How well do first-principles methods describe cubic Laves phase Mg2Th?

Lattice constant a: calculated: PBEsol 8.46 Å; r2SCAN 8.552 Å | measured: 8.57 Å (C15, form stable at and above 800 C); 8.553 Å (MgCu2 type)
Volume: calculated: PBEsol 25.24 Å³/atom; r2SCAN 26.1 Å³/atom; PBE 26.12 Å³/atom; PET-OMat-S (machine-learned potential) 26.06 Å³/atom | measured: 26.23 Å³/atom (diffraction)